Simulation summary

| crystal | symmetry | theory | average volume per atom [Å^3/atom] | observed |
|---|---|---|---|---|
| tetragonal LaSbSe | P4/nmm, tetragonal | DFT (r2SCAN) | 28.3 | - |
| Li2HgHfF8 | I-4 | DFT (r2SCAN) | 11.6 | - |
| Zr5Ti4Be12Te3 | P-62m | DFT (r2SCAN) | 15.2 | - |
| LuZn2PS2 | P63mc | r2SCAN+rVV10 | 20.0 | - |
| scheelite-type silver(I) perrhenate | - | DFT (r2SCAN) | 13.9 | volume = 14.18 Å³/atom (297 K, diffraction) |
| hexagonal MoLu$_3$Sm$_3$Te$_2$ | P$\bar{6}$2m, hexagonal | DFT (r2SCAN) | 27.8 | - |
| monoclinic Ru$_2$Na$_3$O$_6$ | Cm, monoclinic | DFT (r2SCAN) | 12.5 | - |
| orthorhombic Al$_2$IrLa | Cmcm, orthorhombic | DFT (r2SCAN) | 20.9 | - |
| cubic CaNaN | F$\bar{4}$3m, cubic | DFT (r2SCAN) | 16.2 | - |
| orthorhombic Rb$_3$AsSe$_4$ | Pnma, orthorhombic | r2SCAN+rVV10 | 33.8 | - |
| RbFe2OCl5 | P-1 | r2SCAN+U | 29.0 | - |
| tetragonal CoFeLaB$_2$ | I$\bar{4}$m2, tetragonal | DFT (r2SCAN) | 13.4 | - |
| monoclinic ClO$_2$F (chloryl fluoride) | P2$_1$/c, monoclinic | r2SCAN+rVV10 | 15.1 | - |
| orthorhombic Fe$_2$Ca$_3$LiN$_3$ | Cccm, orthorhombic | DFT (r2SCAN) | 15.6 | - |
| orthorhombic BaSrCl$_4$O$_4$ | Pmn2$_1$, orthorhombic | DFT (r2SCAN) | 20.8 | - |
| rhombohedral B$_7$O$_9$F$_3$ | R3, rhombohedral | DFT (PBE) | 22.7 | - |
| rhombohedral Cu$_8$Na$_3$Se$_8$ | R$\bar{3}$m, rhombohedral | r2SCAN+rVV10 | 19.1 | - |
| orthorhombic Bi$_2$Au$_3$K$_3$ | Cmce, orthorhombic | r2SCAN+rVV10 | 33.5 | - |
| rhombohedral AuCoS$_2$ | R$\bar{3}$m, rhombohedral | DFT (PBE) | 17.1 | - |
| rhombohedral NaBO$_2$ (sodium metaborate) | R$\bar{3}$c, rhombohedral | r2SCAN+rVV10 | 10.5 | volume = 11.08 Å³/atom (diffraction) |
| rhombohedral RuKO$_3$ | R$\bar{3}$, rhombohedral | r2SCANh | 14.4 | - |
| BaGa2F8 | P4/mmm | r2SCAN+rVV10 | 15.9 | - |
| Sr2BiUTe2 | C2/m | DFT (PBE) | 36.2 | - |
| NpPd2Ge2 | P21/m | DFT (r2SCAN) | 18.9 | - |